Q: What does MS2 give for Ti$_2$WTaSi$_4$ (Pmm2) (remark: doubtful: it includes the strain energy of another functional's geometry)?
A: The formation energy is -0.24 eV/atom.

Task: estimate the LDA result for Sc2ZnO4 (R3m).
Answer: formation energy -3.18 eV/atom

Q: What does RPA@r2SCAN give for Ti2VSi2Ge (Cmmm)?
A: The formation energy is -0.36 eV/atom.

Q: What does PBEsol give for LuAl2Si2 (P-3m1) (-1.6% biaxial strain in the (0001) plane) (remark: without LO-TO splitting)?
A: The highest zone-center phonon is 401 cm-1.

Q: What does PBEsol give for BiCs$_4$AsSb$_4$ (Fmm2) (remark: doubtful: the gap is so narrow that the bands may be inverted)?
A: The hole mass (harmonic mean over directions) is 0.386 m_e.

Q: What does r2SCAN give for HfZrW2V4Ge4 (I4mm)?
A: The volume is 15.4 Å³/atom.

Q: What does HSE06 give for IrAgK$_2$H$_6$ (P-3m1)?
A: The formation energy is -0.36 eV/atom.

Task: estimate the PBEsol result for anticotunnite Li$_2$O (-1% uniaxial strain along [010]).
Answer: static dielectric constant 13.7
Measurements on Li2O (Fm-3m) find a static permittivity of 8.06 (by infrared reflectivity, on a single crystal).

Task: estimate the MGGAC result for BiCaO$_3$ (R3).
Answer: hole mass (harmonic mean over directions) 2.100 m_e

Task: estimate the PET-OMAD-S (machine-learned potential) result for Hf$_3$CN$_2$ (I4/mmm).
Answer: elastic constant C44 134.6 GPa, Poisson's ratio (Hill average) 0.228, longitudinal speed of sound in a polycrystal 5.893 km/s, transverse speed of sound in a polycrystal 3.499 km/s and elastic Debye temperature 508.9 K

Q: What does PBEsol give for Ru$_2$MoHf$_3$ (P4/mmm) (remark: doubtful)?
A: The density of states within about 0.2 eV of the Fermi level is 0.642 states/eV per atom.

Task: estimate the HSE06 result for In4Al2AsBi5 (P3m1).
Answer: formation energy -0.08 eV/atom

Task: estimate the LDA result for ZnCd4S2Te3 (R3m).
Answer: calculated band gap 0.00 eV

Q: What does MACE-MPA-0 (machine-learned potential) give for Ge$_3$S$_5$Te (P31m) (remark: doubtful: it includes the strain energy of another functional's geometry)?
A: The formation energy is -0.13 eV/atom.

Task: estimate the MACE-MPA-0 (machine-learned potential) result for Rh$_6$TaW (P-6m2) (remark: without LO-TO splitting).
Answer: highest zone-center phonon 244 cm-1

Task: estimate the r2SCAN result for CrF$_4$ (P2$_1$/c).
Answer: magnetic moment 0.40 μB/atom